We ran PET-OMat-S (machine-learned potential) on WSO6 in P4mm and found that its average volume per atom is 12.3 Å^3/atom.

When A-type lanthanum sesquioxide is calculated with DFT (PBE) (remark: doubtful: it includes the strain energy of another functional's geometry), the formation enthalpy is -3.45 eV/atom. When it is measured, the formation enthalpy is -1793.7 kJ/mol (A-type hexagonal).

When ordered Si2.5Ge0.5C2 in I-4 is calculated with DFT (PBE), the polycrystalline transverse sound velocity is 6.268 km s⁻¹ and the ΘD (elastic) is 891.8 K.

We ran DFT (PBE) on Cd3 In2 O8 Si1 in Cm ((100) in-plane biaxial strain of -1%) and found that its a is 18.31 Å, its b is 3.318 Å, its cell parameter along the c axis is 6.307 Å, its ρ is 6.309 g/cm³, its nearest-neighbor distance averaged over all atoms is 2.015 Å and its minimum distance from In to its nearest neighbors is 2.148 Å.

When Cd1 Co1 Pr4 in F-43m is calculated with DFT (PBE), the a is 14.00 Å.

When ordered ZnGe0.5Si0.5N2 in P21 (ε_[100] = -3%, uniaxial) is calculated with DFT (PBE), the average volume per atom is 11.0 Å^3/atom.

When Ba1 Cr3 O7 Y1 in Cmm2 is calculated with DFT (r2SCAN), the calculated k-mesh bandgap (can be wider than the actual bandgap, values under 0.1 eV given as 0) is 0.16 eV.

When Ga4 Ti5 in P63/mcm (ε_[0001] = +3%, uniaxial) is calculated with MACE-MPA-0 (machine-learned potential), the average volume per atom is 16.4 Å^3/atom. When unstrained Ga4 Ti5 (P63/mcm) is measured, the volume is 16.21 Å³/atom (diffraction).

When RbO in Immm is calculated with SevenNet-l3i5 (machine-learned potential), the average volume per atom is 23.4 Å^3/atom.

When Fe1 Mn1 Ni2 in F-43m is calculated with MACE-MPA-0 (machine-learned potential) (remark: not the ground state), the second-order elastic constant C11 is 146.3 GPa, the second-order elastic constant C12 is 155.9 GPa and the second-order elastic constant C44 is 133.5 GPa.

We ran DFT (PBEsol) on Mg2Cd2CaZnO6 in Cm and found that its formation enthalpy is -1.92 eV/atom.

When SbBP2 in P3m1 (at 4.5 GPa) is calculated with rev-vdW-DF2, the volume change is -10.86 %.

We ran DFT (PBEsol) on Nb8CN7 in C2/m (-0.5% uniaxial strain along [100]) and found that its average DOS within approximately ±0.4 eV of the Fermi level is 0.271 states/eV per atom, its strain energy Es is 0.468 meV/atom and its applied uniaxial stress (σ > 0 for tension) is -2.500 GPa.

When cobalt monoaluminide in R-3m is calculated with DFT (LDA), the net magnetic moment μ is 0.61 μB per atom.

When ordered In0.5Ga1.5O3 in Cm is calculated with DFT (PBEsol), the calculated energy band gap is 1.82 eV. As measured, In0.5Ga1.5O3 (alloy) has a band gap of 4.55 eV (PLD film).

When Cd2 In1 O2 Sb1 in I4/mmm (at 5 GPa) is calculated with CHGNet 0.3.0 (machine-learned potential), the average volume per atom is 18.7 Å^3/atom.

We ran RPBE on caesium tin chloride in Pm-3m (with the lattice vectors of CsGeCl3) and found that its conduction-band effective mass is 0.13 m_0.

We ran EAM (force field) on Al2 Ni1 in P-3m1 (ε_[0001] = -0.8%, uniaxial) and found that its average volume per atom is 13.4 Å^3/atom.

When ordered Sc0.8Al0.2N in I4/mmm (at 10 GPa) is calculated with DFT (PBE) (remark: without LO-TO splitting), the maximum zone-center phonon frequency (no LO-TO splitting) is 774 1/cm.

When Ge6 Pb1 Si5 in C2 is calculated with DFT (PBE) (remark: doubtful: it includes the strain energy of another functional's geometry), the formation enthalpy is 0.11 eV/atom.

When calcium carbonate in Pnma ((001) in-plane biaxial strain of +1.6%) is calculated with DFT (PBE), the average volume per atom is 13.0 Å^3/atom. As measured, unstrained CaCO3 (Pnma) has a volume of 11.36 Å³/atom (diffraction).

We ran MS2 on CsCl-type ZrRu (at 5 GPa) and found that its average volume per atom is 16.7 Å^3/atom. As measured, ZrRu (Pm-3m) at ambient pressure has a volume of 17.21 Å³/atom (diffraction).

We ran DFT (r2SCAN) on a sheet of BiSb3Se3Te3 (+1% uniaxial strain in its plane, at right angles to a shortest lattice vector) and found that its calculated energy band gap is 1.02 eV.

When As1 Bi3 Ca2 Mg4 in Cm (uniaxial [001] strain of +2.4%, laterally clamped) is calculated with HSE06@PBE, the calculated energy band gap is 0.86 eV.